Simulation summary

We ran SCAN on delafossite CuAlO2 in R-3m and found that its calculated band gap is 2.21 eV.
We ran rev-vdW-DF2 on rock-salt CaO in Fm-3m and found that its calculated band gap is 3.67 eV. In the lab, it shows a band gap of 7.0 eV.
When ordered Sc₀.₅Al₀.₅N in P-4m2 (+0.75% isotropic strain within the (100) plane) is calculated with HSEsol, the calculated band gap is 3.34 eV.
When gallium mononitride is calculated with GW (G0W0 from PBEsol), the calculated band gap is 3.16 eV. Measurements on GaN (P63mc) find a band gap of 3.36 eV (bulk).
When Mo₃Al in Pm-3m (constrained to the Mo₃Ni lattice) is calculated with PBEsol, the calculated band gap is 0.00 eV. Experiment gives unstrained Mo3Al (A15, Pm-3n) a band gap of 0 eV (a metal, no gap).
We ran PBE on Li3Ga2 in R-3m (+1.8% shear strain between [0001] and [11-20]) and found that its calculated band gap is 0.00 eV.
When GaBPSb in P3m1 is calculated with PBEsol, the calculated band gap is 0.57 eV.
We ran LDA on Li in Im-3m (+1.6% biaxial strain in the (001) plane, other dimensions held) and found that its calculated band gap is 0.00 eV. Experimentally, unstrained Li (bcc, Im-3m) has a band gap of 0 eV (a metal, no gap).
We ran r2SCAN0 on ordered Sn₀.₂₅Si₀.₇₅ in Fmm2 (-0.5% isotropic strain within the (001) plane) and found that its calculated band gap is 1.34 eV.
When B₂NP in P3m1 (+2.4% uniaxial deformation along [1-100], cell otherwise fixed) is calculated with HSE06@PBE, the calculated band gap is 1.16 eV.
We ran GW (G0W0 from PBE) on alpha-magnesium dihydride in P4₂/mnm and found that its calculated band gap is 5.65 eV.
We ran PBE on Zn2SSe in P3m1 (-0.8% biaxial strain in the (0001) plane) and found that its calculated band gap is 1.41 eV.
When ordered AlP₀.₅Sb₀.₅ in R-3m is calculated with r2SCAN, the calculated band gap is 0.00 eV.
When ScInN2 in P4/mmm is calculated with PBEsol, the calculated band gap is 0.58 eV.
When marcasite-type iron diselenide (-1.2% isotropic strain within the (100) plane) is calculated with HSE06, the calculated band gap is 1.45 eV. In the lab, unstrained FeSe2 (Pnnm) shows a band gap of 0.9 eV.
We ran HSE06 on TiRhSb in F-43m (on the lattice of TiCoSb) and found that its calculated band gap is 1.62 eV.
When beta-cristobalite silicon(IV) oxide in I-42d is calculated with LDA, the calculated band gap is 5.71 eV. When SiO2 (phase not stated) is measured, the band gap is 9.0 eV (indirect).
We ran BLYP on MgIn₂GeN₄ in I-4 and found that its calculated band gap is 0.99 eV.
We ran B3LYP on half-Heusler YNiSb (under 4.5 GPa) and found that its calculated band gap is 0.98 eV.
When common salt (under 2 GPa) is calculated with LDA (VWN), the calculated band gap is 5.05 eV. Experiment gives NaCl (Fm-3m) at ambient pressure a band gap of 8.75 eV (at an uncertain temperature).
We ran HSE06@PBE on gallium monoarsenide (-3% isotropic strain within the (111) plane) and found that its calculated band gap is 1.28 eV. As measured, unstrained GaAs (cubic, F-43m) has a band gap of 1.4 eV (298 K).
We ran GW (G0W0 from PBE) on magnesium monoxide (+4.5% [110]/[001] shear strain) and found that its calculated band gap is 6.96 eV. Experimentally, unstrained MgO (Fm-3m) has a band gap of 7.77 eV (reflectance).
We ran PBEsol on MoAl₃ in Pm-3m and found that its calculated band gap is 0.00 eV. In experiments on MoAl3 (phase not stated), the band gap is 0 eV (metallic, no gap).
We ran r2SCAN on palladium (under 10 GPa) and found that its calculated band gap is 0.00 eV. As measured, Pd (Fm-3m) at ambient pressure has a band gap of 0 eV (a metal, no gap).